Computed values

| Compound | Space group | Case | Theory | Remark | ΔE_f [eV atom⁻¹] | measured |
|---|---|---|---|---|---|---|
| cadmium mercury selenide (CdHgSe2) | P3m1 | - | PET-OMat-S (machine-learned potential) | - | -0.41 | - |
| GeSnC2 | R3m | - | GGA-PBEsol | doubtful: it includes the strain energy of another functional's geometry | 0.74 | - |
| CoIr3C | P4/mmm | - | DFT-LDA | - | 0.51 | - |
| Ga6In6S6TeSe5 | P31m | - | PBE+D3(BJ) | - | -0.51 | - |
| hafnium ruthenium bismuth phosphide (Hf3Ru3BiP2) | P-6 | - | GGA-PBEsol | - | -0.77 | - |
| Sn3GeO4 | P21 | - | DFT-LDA | doubtful: it includes the strain energy of another functional's geometry | -1.37 | - |
| ScBSO2 | Cc | - | MACE-MPA-0 (machine-learned potential) | - | -2.43 | - |
| 3R-MoSe2 | R3m | sheet, 1 layer | r²SCAN+rVV10 | doubtful: it includes the strain energy of another functional's geometry | -0.68 | - |
| Lu2LaYB16 | Pm | - | GGA-PBEsol | - | -0.59 | - |
| Cd4S3O | P-43m | - | SevenNet-l3i5 (machine-learned potential) | - | -0.70 | - |
| hafnium titanium nitride (HfTiN) | Cmmm | - | GGA-PBEsol | doubtful: it includes the strain energy of another functional's geometry | -1.56 | - |
| Sc3Al2InN6 | Cm | - | MS2 | doubtful: it includes the strain energy of another functional's geometry | -1.30 | - |
| zirconium tantalum niobium nitride (ZrTaNbN3) | Cm | - | GGA-PBE | - | -1.29 | - |
| Pb4S2SeTe | C2/m | - | revTPSS | - | -0.51 | - |
| Fe6SSe5 | Pm | 2D form, 1 layer | rev-vdW-DF2 | doubtful | -0.26 | - |
| tantalum tin selenide (TaSnSe4) | P2/m | - | r²SCAN+rVV10 | doubtful: it includes the strain energy of another functional's geometry | -0.64 | - |
| strontium zirconium oxide (SrZrO3) | P4/mbm | - | WC | doubtful: it includes the strain energy of another functional's geometry | -3.37 | SrZrO3 (Pnma): formation enthalpy -1767.3 kJ/mol (298 K) |
| PtHf4S8TeSe | - | 2D form | GGA-PBE | - | -1.20 | - |
| fergusonite YNbO4 | C2/c | - | optB88-vdW | doubtful: it includes the strain energy of another functional's geometry | -3.52 | - |
| Ta8B3C | P422 | - | MACE-MPA-0 (machine-learned potential) | - | -0.42 | - |
| SnTiSi2O8 | Pm | - | r²SCAN | doubtful: it includes the strain energy of another functional's geometry | -2.66 | - |
| BSbO4 | I-4 | - | GGA-PBEsol | - | -1.69 | - |
| L12 PtCu3 | - | - | DFT-LDA | - | -0.13 | formation enthalpy -43.2 kJ/mol |
| NiSO | R3m | 2D form, 1 layer | rev-vdW-DF2 | - | -0.41 | - |
| magnesium indium aluminum silicide (MgInAl2Si2) | Pmn21 | - | DFT-LDA | - | 0.04 | - |
| Si2GeC | Cm | - | PET-MAD-S 1.6 (machine-learned potential) | - | 0.29 | - |
| intermetallic Y3NiPd2Al3 | P-6 | - | GGA-PBEsol | - | -0.78 | - |
| wurtzite CdSe | P63mc | - | PET-OMat-S (machine-learned potential) | - | -0.62 | formation enthalpy -32.6 kcal/mol (300 K) |
| WNbS2Se2 | P-6m2 | - | DFT-LDA | doubtful: it includes the strain energy of another functional's geometry | -0.90 | - |
| GeBiSbTe4 | R3m | 2D form, 1 layer | DFT-LDA | - | -0.09 | - |
| IrCoGeSi | P21 | - | PET-OMat-S (machine-learned potential) | - | -0.35 | - |
| Mo2VGeSi5 | Cm | - | GGA-PBEsol | - | -0.50 | - |